According to LDA, TaWCo6 [#123] (biaxially strained by +0.8% in the (001) plane) has a density of electronic states g(E) within roughly 0.2 eV on either side of the Fermi level of 0.986 states/eV per atom. At the PBE level, gamma-WO3 (biaxially strained by +3% in the (001) plane) shows a length of lattice vector a of 7.974 Å, a lattice parameter b of 7.779 Å, a unit-cell parameter c of 7.536 Å, a ρ of 6.588 g/cm3, a mean nearest-neighbour distance of 1.819 Å and a minimum first-shell coordination distance d_min of O of 1.781 Å. Measurements on WO3 (monoclinic, P21/c) find a = 7.297, b = 7.528, c = 7.68 Å (powder, P21/n setting, XRD Rietveld refinement, on the paper's own axes). Measurements on unstrained WO3 (P21/c) find a density of 7.16 g/cm³ (specific gravity). According to HSE06+D3(BJ)-ATM, Sc2InGaO6 [#146] (biaxially strained by -1% in the (11-20) plane) has a calculated minimum direct energy gap of 5.613 eV. According to PBEsol, Ge2N2O [#9] (+1% strain along the [010] axis, no transverse cell relaxation) has a calculated energy band gap of 2.43 eV. At the PET-MAD-S 1.6 (machine-learned potential) level, Al3As2Sb [P3m1] shows a lowest zone-centre optic mode frequency (negative when imaginary) of 55.39 1/cm. At the HSE06 level, zinc-blende CdTe [#216] (+1.6% strain along the [001] axis, no transverse cell relaxation) shows a calculated minimum direct energy gap of 1.388 eV. Measurements on unstrained CdTe (F-43m) find a band gap of 1.45 eV (298 K). According to r2SCAN, HgZnSSe [#156] has a volume per atom of 24.4 Å3/atom. At the PBEsol+D3 level, CuPt-ordered Ga2AsSb (-1.5% strain along the [0001] axis, no transverse cell relaxation) shows a density of electronic states g(E) within roughly 0.2 eV on either side of the Fermi level of 0.025 states/eV per atom. According to r2SCAN, CdSnO3 [#155] (using the ZnSnO3 cell parameters) has a mean nearest-neighbour distance of 2.033 Å and a ⟨dNN⟩ (Cd site, 6-fold coordination) of 2.211 Å. According to TPSS, YNbO4 [#4] (biaxially strained by -1% in the (001) plane) has an electron band mass of 1.52 m_e. At the PBEsol level, SnWO5 [#107] shows a volume per atom of 19.0 Å3/atom. According to PBE0@PBE, Ga4TeSe2S [#156] (uniaxial [11-20] strain of +0.5%) has a calculated minimum direct energy gap of 1.663 eV. According to r²SCAN+D3(BJ), SnTiSSe3 [P3m1] (on the lattice of SnGeSSe3) (remark: doubtful: the gap is so narrow that the bands may be crossed or inverted) has a calculated minimum direct energy gap of 0.402 eV. According to r2SCAN, LaCoCuSi2 [#119] has a density of electronic states g(E) within roughly 0.2 eV on either side of the Fermi level of 0.477 states/eV per atom, a spin polarization around the Fermi energy of -29.94 % and a largest atomic spin magnetic moment of 1.377 Bohr magnetons. At the WC level, D03-ordered Fe3Al shows a density of electronic states g(E) within roughly 0.2 eV on either side of the Fermi level of 0.898 states/eV per atom, a mean magnitude of the group velocity on the Fermi surface of 2.464 10⁵ m/s, a spin polarization around the Fermi energy of -43.79 % and a largest atomic spin magnetic moment of 2.376 Bohr magnetons. When it is measured, the ordered moment is 2.14 μB (D03, for Fe, the other Fe site, not Fe1). At the WC level, a 2D form of PbSe shows an average two-dimensional elastic modulus E2D of 53.38 N/m.